DFT results

1. GeAs4STe6 in P-3m1, trigonal: HSE06 calculated smallest direct gap 0.595 eV
2. SnZrVTe6 in Cm, monoclinic: rVV10 volume 31 Å³ per atom
3. C4H5BrClN3 in P-1, at 1 GPa: LDA (remark: doubtful) hole mass (harmonic mean over directions) 1.413 m_e
4. Rb2KAg3Sb2 in R-3m, rhombohedral, +2% biaxial strain parallel to (10-10): B3LYP calculated band gap 2.3 eV
5. Fe7Co in Fm-3m: HSE06 calculated band gap 0.0 eV
6. ordered Sn0.5Ge0.5S0.5Te0.5 in Pm, monoclinic, [010] axis strained uniaxially by +3%: vdW-DF-C09 calculated smallest direct gap 0.620 eV
7. FeAsP in P2/m, monoclinic: PBEsol lowest optical phonon at the zone centre (negative if imaginary) 152.2 cm⁻¹
8. chalcopyrite CdSiAs2 in I-42d, -0.75% biaxial strain in the (100) plane: HSE06 volume 24 Å³ per atom
9. Rb2Ag2HfO4 in C222: HSE06 mean electron mass 0.44 electron masses
10. CHF3 in P63, at 3 GPa: LDA (remark: doubtful) hole mass (harmonic mean over directions) 6.913 m_e
11. body-centered cubic elemental lithium: MACE-MPA-0 (machine-learned potential) shear modulus (Hill average) 8.56 GPa, Young's modulus (Hill average) 22.01 GPa, elastic constant C11 21.86 GPa, elastic constant C12 14.66 GPa, elastic constant C44 15.10 GPa, Poisson's ratio (Hill average) 0.285 [measured: shear modulus = 4.4 GPa (Voigt-Reuss-Hill average of measured elastic constants), Young's modulus = 10.7 GPa (298 K, Hill average of elastic constants measured by nanoindentation), C11 = 13.5 GPa (cubic, single crystal, 298 K, adiabatic), C12 = 11.4 GPa (bcc, 298 K), C44 = 10.8 GPa (bcc, 78 K), Poisson's ratio = 0.362 (bcc, 298 K, annealed)]
12. Si2Ge in P63/mmc, hexagonal: LAK density of states within about 0.2 eV of the Fermi level 0.437 states/eV per atom
13. TiTcPtAl in F-43m: PBEsol bulk modulus 225 GPa
14. Co4Al3Ge in Pmmm, orthorhombic: TASK density of states within about 0.2 eV of the Fermi level 0.374 states/eV per atom, spin polarisation near the Fermi level 59.27 %, largest spin moment on one atom 0.519 μB
15. SiGeS4 in P-3m1: LDA energy of formation -0.5 eV per atom
16. Föppl-structure dilithium peroxide: HSE06 volume 8 Å³ per atom [measured: volume = 8.47 Å³/atom (diffraction)]